Calculated properties

compound & space group & system & lab value & method & remark & result \\
\hline
Be2SeS & P-4m2 & 1 + 1 superlattice & - & DFT (PBEsol) & - & atomic volume 15.5 Å³ per atom \\
fcc iridium & Fm-3m & sheared by +2.25% between the [001] and [110] axes & Ir (Fm-3m): product of resistivity and mean free path = 3.8 10⁻¹⁶ Ω m² (film, 295 K, by Fuchs' model, Fuchs-Sondheimer fit of resistivity against thickness) & DFT (PBEsol) & - & mean density of states in a window of roughly ±0.2 eV centred on E$_F$ 0.896 states/eV per atom; mean carrier speed at the Fermi energy 7.967 10⁵ m/s; orientationally averaged unscreened plasma frequency 10.77 eV; ρ$_{0λ}$ averaged over transport directions 3.658 10⁻¹⁶ Ω m²; E(ε) − E(0) 6.482 meV/atom; shear stress τ 6.595 GPa \\
sodium hexafluorophosphate & Fm-3m & +1.5% isotropic strain within the (001) plane & - & DFT (PBEsol) & - & lowest optical phonon frequency at Γ (imaginary shown as negative) -31.21 1/cm \\
α-germanium(II) telluride & R3m & (0001) plane strained biaxially by +2%, remaining dimensions unchanged & GeTe (R3m): hole mass = 0.3 m_e (2e+20 carriers per cm³, density-of-states) & DFT (PBEsol) & doubtful & hole effective mass (harmonic mean over directions) 0.173 m_e \\
zinc aluminum indium selenide ZnAlInSe$_4$ & I-4 & - & - & DFT (PBEsol) & - & polycrystalline shear wave velocity 2.076 km s⁻¹; Debye characteristic temperature from elastic data 235.4 K \\
CuPt-ordered Ga$_{0.5}$Al$_{0.5}$As & R3m & - & - & PBE+D3(BJ) & - & calculated E$_g$^dir 0.908 eV \\
intermetallic TiAgAl$_2$ & P4/mmm & - & - & DFT (PBEsol) & - & atomic volume 15.7 Å³ per atom \\
tetragonal rutile tin(IV) oxide & - & -4.5% isotropic strain within the (001) plane & - & PET-OMAD-S (machine-learned potential) & - & E(ε) − E(0) 47.10 meV/atom; mean in-plane stress (negative in compression) -14.37 GPa \\
B$_2$NAs & P-4m2 & at 9 GPa & - & r2SCAN meta-GGA & - & atomic volume 9.2 Å³ per atom \\
aluminium & Fm-3m & (001) plane strained biaxially by +1.5%, remaining dimensions unchanged & unstrained Al (Fm-3m): resistivity = 2.65 μΩ cm (polycrystal, 293 K, handbook value), electron–phonon coupling constant = 0.38 (by McMillan's formula); unstrained Al (fcc, Fm-3m): resistivity = 2.65 μΩ cm (300 K) & DFT (PBEsol) & - & phonon-limited basal-plane resistivity at room temperature 2.590 μΩ·cm; phonon-limited electrical resistivity ρ$_c$ at room temperature 2.626 μΩ·cm; total EPC strength λ 0.454; electron mean free path (EMFP) at room temperature 20.49 nm \\
half-Heusler HfPtGe & F-43m & +2.4% uniaxial strain along [001] & - & PET-MAD-S 1.6+D3(BJ) (machine-learned potential) & - & E(ε) − E(0) 3.440 meV/atom; tension-positive uniaxial stress 2.404 GPa \\
GaAlN2 & P3m1 & - & - & AM05 & - & calculated E$_g$^dir 2.918 eV \\
OsSe2 & P42/mnm & - & - & PW91 & - & mean density of states in a window of roughly ±0.2 eV centred on E$_F$ 0.364 states/eV per atom \\
antifluorite dilithium selenide & Fm-3m & - & - & DFT (PBEsol) & - & Voigt–Reuss–Hill shear modulus 26.98 GPa; aggregate Young's modulus Y (VRH) 64.54 GPa; elastic stiffness constant C$_{11}$ 68.46 GPa; elastic stiffness constant C$_{12}$ 18.86 GPa; elastic stiffness constant C$_{44}$ 28.54 GPa \\
intermetallic LiPb$_2$Sn & Fm-3m & - & - & rev-vdW-DF2 & - & atomic volume 29.1 Å³ per atom \\
fcc Ca & Fm-3m & at 0.5 GPa & Ca (Fm-3m) at ambient pressure: volume = 43.63 Å³/atom (299 K, diffraction) & DFT (PBE) & - & atomic volume 39.2 Å³ per atom \\
ordered Sc$_{0.5}$In$_{0.5}$N & R-3m & - & - & DFT-LDA & without LO-TO splitting & maximum zone-center phonon frequency (no LO-TO splitting) 598 1/cm \\
B3 aluminium antimonide & - & at 4 GPa & AlSb (F-43m) at ambient pressure: shear modulus = 33 GPa (polycrystal, 298 K), C12 = 43.41 GPa (single crystal, 298 K), C44 = 41.5 GPa (single crystal, 298 K, adiabatic); AlSb (sphalerite, F-43m) at ambient pressure: C11 = 89.39 GPa (300 K, ultrasonic wave propagation); AlSb (zincblende, F-43m) at ambient pressure: Young's modulus = 79.4 GPa (isotropic polycrystal average), Poisson's ratio = 0.33 & PET-OMAD-S (machine-learned potential) & - & Voigt–Reuss–Hill shear modulus 27.83 GPa; aggregate Young's modulus Y (VRH) 73.20 GPa; elastic stiffness constant C$_{11}$ 89.88 GPa; elastic stiffness constant C$_{12}$ 54.09 GPa; elastic stiffness constant C$_{44}$ 37.41 GPa; Poisson's ratio (Voigt–Reuss–Hill average) 0.315 \\
akimotoite (MgSiO3) & R-3 & - & MgSiO3 (enstatite, Pbca): band gap = 8.8 eV (300 K, normal-incidence specular reflectance) & DFT (PBE) & - & calculated VBM–CBM gap 6.02 eV \\
CaGaSiH & P3m1 & constrained to the SrGaSiH lattice & - & DFT (PBEsol) & - & average distance from each atom to its closest neighbor 2.106 Å; avg. NN distance at the Ca site (3 neighbors) 2.424 Å \\
WC-type NbN & P-6m2 & -1% uniaxial strain along [11-20] & NbN (Fm-3m): plasma energy = 7.17 eV (film, 295 K, Drude-Lorentz fit to published optical spectra) & DFT-LDA & - & mean density of states in a window of roughly ±0.2 eV centred on E$_F$ 0.121 states/eV per atom; orientationally averaged unscreened plasma frequency 1.827 eV; ρ$_{0λ}$ averaged over transport directions 50.65 10⁻¹⁶ Ω m²; E(ε) − E(0) 1.918 meV/atom; tension-positive uniaxial stress -5.519 GPa \\
tetragonal lead titanium oxide & P4mm & - & volume = 12.67 Å³/atom (158 K, diffraction) & DFT (PBEsol) & - & atomic volume 12.7 Å³ per atom \\
intermetallic LuRu & Pm-3m & - & - & DFT (PBEsol) & - & elastic stiffness constant C$_{44}$ 51.93 GPa; Poisson's ratio (Voigt–Reuss–Hill average) 0.315; longitudinal wave velocity of the polycrystalline aggregate 4.130 km s⁻¹; polycrystalline shear wave velocity 2.146 km s⁻¹; Debye characteristic temperature from elastic data 273.9 K \\
MgBeSe2 & P3m1 & - & - & LDA+SOC & - & atomic volume 20.8 Å³ per atom \\